HSE06 run on PbSiO4 (space group P2221, #17) finished: calculated direct band gap = 3.035 eV
N12 run on Na2CaSiSe4 (space group I-42m) finished: electron band mass = 0.23 m_e
HSE06 run on zirconium palladium antimonide (Zr2PdSb3) (space group P-4m2, #115), ε_biax = +1.5% in the (001) plane (remark: without LO-TO splitting) finished: highest Γ-point phonon frequency = 189 cm^-1
optB88-vdW run on lithium gallium germanide (LiGaGe) (space group F-43m, #216) finished: atomic volume = 18.6 Å3/atom; vs measured: LiGaGe (P63mc): volume = 17.07 Å³/atom (diffraction)